First-principles data

ScCo$_2$Si$_2$ (P4/nmm, #129)
functional: r2SCAN meta-GGA
volume: 13 Å³/atom

CsLiWS$_4$ (I$\bar{4}$, #82)
functional: HSE06+D3
volume: 27 Å³/atom

TlIn$_3$P$_4$S$_{16}$ (P$\bar{4}$, #81)
functional: HSE06+D3
volume: 23 Å³/atom

ZrTi3O8 (P2/c)
functional: r2SCAN meta-GGA
volume: 10 Å³/atom

Cs$_6$AlSb$_3$ (P6$_3$/mmc, #194)
functional: r²SCAN+rVV10
volume: 44 Å³/atom
experiment: Cs6AlSb3 (P21/m): volume 44.02 Å³/atom (diffraction)

Na$_2$YF$_5$ (Cmcm, #63)
functional: r2SCAN meta-GGA
volume: 13 Å³/atom

Cs6LiGa4NbS12 (C2)
functional: r2SCAN meta-GGA
volume: 32 Å³/atom

GeSi$_2$O$_6$ (Pnma, #62)
functional: r²SCAN+rVV10
volume: 8 Å³/atom

NaGaSe2 (Fdd2)
functional: r²SCAN+rVV10
volume: 25 Å³/atom

Cd$_3$B$_2$S$_6$ (R$\bar{3}$, #148)
functional: r²SCAN+rVV10
volume: 22 Å³/atom

NaBiTe$_2$ (R$\bar{3}$m, #166)
functional: r2SCAN meta-GGA
volume: 33 Å³/atom

Li$_3$Ga$_2$N$_3$ (R$\bar{3}$m, #166)
functional: HSE06 hybrid DFT
volume: 11 Å³/atom

Cu$_2$CdGe$_5$S$_{12}$ (I$\bar{4}$, #82)
functional: r2SCAN meta-GGA
volume: 22 Å³/atom

Rb$_2$Sc$_{12}$Ge$_3$S$_{12}$ (C2/m, #12)
functional: r2SCAN meta-GGA
volume: 22 Å³/atom

ReMo₄TaS₁₂ (P6̄, No. 174)
functional: r²SCAN+rVV10
volume: 18 Å³/atom

Sr$_4$Bi$_3$F$_{17}$ (R$\bar{3}$, #148)
functional: r²SCAN+rVV10
volume: 14 Å³/atom